With SevenNet-0 (machine-learned potential), we obtain for tetragonal Zn3S2Te (I-4m2, No. 119) a volume of 23 Å³ per atom.
Calculations on rhombohedral GaBAsBi (R3m, No. 160) with DFT-LDA yield a density of electronic states g(E) within roughly 0.2 eV on either side of the Fermi level of 0.352 states/eV per atom.
With PET-OMat-S (machine-learned potential), we obtain for tetragonal Ag5Pd3 (I4/mmm, No. 139) an E_form of -0.1 eV atom⁻¹.
With PET-OMat-S (machine-learned potential), we obtain for cubic Laves phase HfW2 (+3% uniaxial deformation along [111]) an energy difference ΔE with respect to the unstrained lattice of 12.58 meV atom⁻¹ and an applied uniaxial stress (σ > 0 for tension) of 7.458 GPa.
With GGA-PBEsol, we obtain for L10 FeNi (P4/mmm) (remark: without LO-TO splitting) a maximum zone-center phonon frequency (no LO-TO splitting) of 301 cm⁻¹.
With GGA-PBE, we obtain for rhombohedral MnRuO3 (R3c, No. 161) a unit-cell parameter a of 5.007 Å, a c-axis lattice parameter of 14.28 Å, a D_calc of 6.553 g/cm^3, an average nearest-neighbour interatomic distance of 1.962 Å, a minimum distance from O to its nearest neighbors of 1.942 Å and a longest O bond length in the first coordination shell of 2.112 Å.
Calculations on Li2O (Fm-3m) (+3.6% biaxial strain in the (001) plane) with r2SCAN+D3(BJ) (remark: doubtful) yield a lowest zone-center optical phonon frequency (negative if imaginary) of 427.7 cm⁻¹.
Experimentally, unstrained InS (Pnnm) has a volume of 23.29 Å³/atom (diffraction). With r²SCAN, we obtain for InS (I4/mcm) (+2.25% uniaxial strain along [110]) a volume of 26 Å³ per atom.
With SevenNet-l3i5 (machine-learned potential), we obtain for SnMgO2 (P4mm) (remark: doubtful: it includes the strain energy of another functional's geometry) an E_form of -1.8 eV atom⁻¹.
Calculations on GeSi13 (Cm) (-3% biaxial strain in the (001) plane) with Tersoff (force field) yield an energy difference ΔE with respect to the unstrained lattice of 19.74 meV atom⁻¹ and an average of the two in-plane principal stresses (tension taken as positive) of -5.328 GPa.
Calculations on monoclinic Ga4SnO8 (C2/m, No. 12) with GGA-PBE yield an electron effective mass of 0.24 mₑ.
With HSE06@PBE, we obtain for trigonal LaLuAl2O6 (P-3m1, No. 164) a calculated energy gap of 5.1 eV.
In experiments on ScLaO3 (Pnma), the volume is 13.31 Å³/atom (diffraction). With GGA-PBEsol, we obtain for ScLaO3 (R3c) a volume of 13 Å³ per atom.
With revPBE, we obtain for orthorhombic Pd2SnGe (Pmn21, No. 31) (under uniaxial strain of -3% in the [100] direction, other dimensions fixed) a density of electronic states g(E) within roughly 0.2 eV on either side of the Fermi level of 0.241 states/eV per atom.
Calculations on trigonal Cd6S3Te2Se (P31m, No. 157) with PET-OMAD-S (machine-learned potential) yield a volume of 28 Å³ per atom.
Calculations on δ-TiCu (+3.6% uniaxial deformation along [100]) with r²SCAN (remark: doubtful: the average over energy may be far from the value at the Fermi level itself, and can even change the other way) yield a density of electronic states g(E) within roughly 0.2 eV on either side of the Fermi level of 1.013 states/eV per atom.